GeF2 (germanium difluoride) (space group Fm-3m, No. 225) by DFT-LDA -> cell volume per atom 13.0 Å^3/atom [measured: GeF2 (P212121): volume 16.73 Å³/atom (diffraction)]
Ge2Si9C (space group P3m1), +1.6% biaxial strain in the (0001) plane by PBE+D3 -> cell volume per atom 19.7 Å^3/atom
ZrS2 (zirconium disulfide) (space group P42/nmc, No. 137) by PET-OMAD-S (machine-learned potential) -> cell volume per atom 20.1 Å^3/atom
TlMg2Li (space group Fm-3m, No. 225) by GGA-PBE -> cell volume per atom 21.5 Å^3/atom [measured: volume 19.97 Å³/atom (diffraction)]
Ru6LuYC4 (space group P6/mmm, No. 191), (0001)-plane biaxial strain: +1.5% by SevenNet-l3i5 (machine-learned potential) -> cell volume per atom 12.8 Å^3/atom
monoclinic indium monoselenide by DFT-LDA -> cell volume per atom 24.5 Å^3/atom
GaIn2ScO6 (space group R3, No. 146), +1% [1-100] uniaxial strain by SevenNet-l3i5+D3(BJ) (machine-learned potential) -> cell volume per atom 11.9 Å^3/atom
Cr2KF7 (space group Cmmm, No. 65) by PBE+U -> cell volume per atom 13.6 Å^3/atom